r2SCAN+rVV10 gives RbCa2AsBr2 in P-3m1, no. 164 a shear modulus of 17 GPa and a Young's modulus of 44 GPa.

Measurements on LaInO3 (Pnma) find a volume of 13.97 Å³/atom (295 K, diffraction). r²SCAN predicts that orthorhombic perovskite LaInO3 has a volume of 14 Å³ per atom.

r²SCAN predicts that Na3O(OH) in Pnma, no. 62 has a density of 2.22 g/cm³, an energy above competing phases of 41 meV/atom and a cohesive energy of 3.23 eV/atom.

r²SCAN predicts that cubic double perovskite Sr2AlTaO6 has a hole self-trapping energy of 0.22 eV and a depth of the self-trapped hole's level of 0.96 eV.

r²SCAN gives YGeTe3 in P-31c a bulk modulus of 16 GPa.

r2SCAN+rVV10 predicts that Cs4Li4CrMo3O16 in P-43m has a density of 3.36 g/cm³, an energy above competing phases of 15 meV/atom and a cohesive energy of 5.04 eV/atom.

r²SCAN predicts that ZrFe4P2 in P42/mnm has a volume of 13 Å³ per atom.

HSE06+D3 predicts that Li2MgSiTe4 in I-4 has a calculated least direct gap of 2.71 eV, a calculated band gap with spin-orbit coupling of 2.23 eV, a density of 4.20 g/cm³ and an energy above competing phases of 53 meV/atom.